Within r2SCANh, CdMgSr2As2Se in R3m, no. 160 is found to have an average volume per atom of 26.9 Å^3/atom. Within r2SCAN+rVV10, GeTe2 in I-42d is found to have an average volume per atom of 33.8 Å^3/atom. Rb3Cr7O12 in C2/m was studied in DFT-r2SCAN, where its average volume per atom equals 11.9 Å^3/atom. GdLi3N2 in Ia-3, no. 206 was studied in DFT-r2SCAN, where its average volume per atom equals 12.1 Å^3/atom. Within r2SCAN+rVV10, B2AsP in P-4m2, no. 115 is found to have an average volume per atom of 12.6 Å^3/atom. Within r2SCAN+U, Fe3V2O8(AsO4) in Cmcm is found to have an average volume per atom of 11.8 Å^3/atom. Within DFT-r2SCAN, PdCoN in P4/mmm, no. 123 is found to have an average volume per atom of 10.6 Å^3/atom. La2NF in R-3m was studied in DFT-r2SCAN, where its average volume per atom equals 18.3 Å^3/atom. GeSi7 in P-43m was studied in r2SCAN+rVV10, where its average volume per atom equals 20.3 Å^3/atom. ScPt3 in P63/mmc was studied in DFT-r2SCAN, where its average volume per atom equals 15.8 Å^3/atom. In the lab, ScPt3 (Pm-3m) shows a volume of 15.50 Å³/atom (diffraction). Pt5MgSi in P4/mmm, no. 123 was studied in DFT-r2SCAN, where its average volume per atom equals 15.5 Å^3/atom. Within DFT-r2SCAN, Lu8Ge3RuO20 in P1, no. 1 is found to have an average volume per atom of 13.4 Å^3/atom. Within DFT-r2SCAN, Pt4SrP6 in C2/m, no. 12 is found to have an average volume per atom of 17.7 Å^3/atom. Within DFT-r2SCAN, Zn8Ga3CrO8N4 in P1 is found to have an average volume per atom of 11.7 Å^3/atom. Within DFT-r2SCAN, Sr2Sb2O7 weberite is found to have an average volume per atom of 13.6 Å^3/atom. Within DFT-r2SCAN, 3R-AgNiO2 in R-3m is found to have an average volume per atom of 11.3 Å^3/atom. In experiments on it, the volume is 11.45 Å³/atom (diffraction). Within r2SCAN+U, Cu2La2O5 in Pm, no. 6 is found to have an average volume per atom of 16.2 Å^3/atom. Measurements on Cu2La2O5 (Pbam) find a volume of 12.44 Å³/atom (10 K, diffraction). Ag2Nb3O7F3 in Cc was studied in r2SCAN+rVV10, where its average volume per atom equals 13.6 Å^3/atom. Within DFT-r2SCAN, Zn7Fe40Ti in P-42m, no. 111 is found to have an average volume per atom of 12.0 Å^3/atom. CdMgCa3O5 in I4mm, no. 107 was studied in DFT-r2SCAN, where its average volume per atom equals 12.8 Å^3/atom. Within DFT-r2SCAN, AuSr2As in I41/amd, no. 141 (ISPIN = 1) is found to have an average volume per atom of 32.5 Å^3/atom. Within DFT-HSE06, HfMnN2 in Pna21, no. 33 is found to have an average volume per atom of 14.0 Å^3/atom. Ba2Pt in P-3m1 was studied in r2SCAN+rVV10, where its average volume per atom equals 44.6 Å^3/atom. Within r2SCAN+rVV10, Ac2BaGeSe2 in Pmma, no. 51 is found to have an average volume per atom of 34.2 Å^3/atom.